Simulation summary

| Formula | Symmetry | System | Method | Remark | Result | experiment |
|---|---|---|---|---|---|---|
| Mo2V2Se3Te5 | Pm | 2D sheet, 2 layers | PBE+D3(BJ) | - | average nearest-neighbor distance ⟨dNN⟩ 2.617 Å; distance between the outermost atomic planes 23.03 Å; avg. interlayer spacing 12.70 Å | - |
| PtAs2 | C2/m | (001) surface, 22.1 Å film | PBEsol | - | mean density of states in a window of roughly ±0.2 eV centred on EF 0.389 states/eV per atom | - |
| 3C-SiC | F-43m | N substituting for C, 12.5% N | PBEsol | - | unit cell dimension a 4.338 Å; mean dopant–neighbour distance over the 4 closest atoms 1.916 Å; volume change per atom -1.470 % | - |
| sulphur | C2 | - | PBE+D3(BJ) | doubtful | volume per atom 23.8 Å³/atom | S (Fddd): volume 25.32 Å³/atom (diffraction) |
| P2-sodium cobalt oxide | - | (11-20) slab, 5.9 Å film | PBE | - | electron work function 3.11 eV | - |
| tetragonal scheelite bismuth orthovanadate | I41/a | (0 0 1) slab, 8.7 Å film | PET-OMat-S (machine-learned potential) | - | surface energy σ 0.37 J m⁻² | - |
| W4Mo3 | I4/mmm | (1 1 0) slab, 6.7 Å film | PET-OMAD-S (machine-learned potential) | - | surface energy σ 3.35 J m⁻² | - |
| wurtzite gallium(III) phosphide | - | - | PBEsol | - | unit cell dimension a 3.833 Å; unit-cell parameter c 6.319 Å | GaP (P63mc): a = 3.839, c = 6.34 Å (nanostructure, powder X-ray diffraction) |
| lanthanum yttriate | P3m1 | Cd atom occupying an Y lattice site, 1 in 6 | PBE | doubtful: a missing or small moment may come from starting with too little spin, or none | net spin magnetisation per cell 0.000 μB; maximum atom-resolved spin moment 0.000 μB | - |
| IrCuAl2 | Cmme | - | PBE+rVV10L | - | calculated VBM–CBM gap 0.00 eV | - |
| Ga4NAs3 | Cm | Ge substituting for As (site 2 of 3), 8.33% Ge | rSCAN | - | mean density of states in a window of roughly ±0.4 eV centred on EF 0.124 states/eV per atom | - |
| TaSnS2 | P63/mmc | I atom occupying a S lattice site, 1 in 16 | PBE | doubtful | energy of substitution 1.68 eV | - |